Simulation summary

PBEsol gives Mg3Zn5O8 (P3m1) an average volume per atom of 11.8 Å³/atom.

r2SCAN+rVV10 gives HfSnS4 (P3m1) (+1.5% biaxial strain in the (0001) plane) an average volume per atom of 23.3 Å³/atom.

PBEsol predicts that CaAl2GaSi (I4mm) has an average volume per atom of 19.0 Å³/atom.

HISS gives BaSi2 (P4332) (-2% biaxial strain in the (111) plane) an average volume per atom of 24.3 Å³/atom. As measured, unstrained BaSi2 (P-3m1) has a volume of 25.20 Å³/atom (diffraction).

HSEsol predicts that Pb3HgSe3Te (R3m, rhombohedral) has an average volume per atom of 27.9 Å³/atom.

vdW-DF-C09 gives LuAl (Pm-3m) an average volume per atom of 21.0 Å³/atom.

BEEF-vdW predicts that TiAl7 (P2/m, monoclinic) has an average volume per atom of 16.3 Å³/atom.

rigid-ion Morse (force field) predicts that Sr3Ca3GeO8 (C2/m) (+3% biaxial strain in the (001) plane) has an average volume per atom of 16.2 Å³/atom.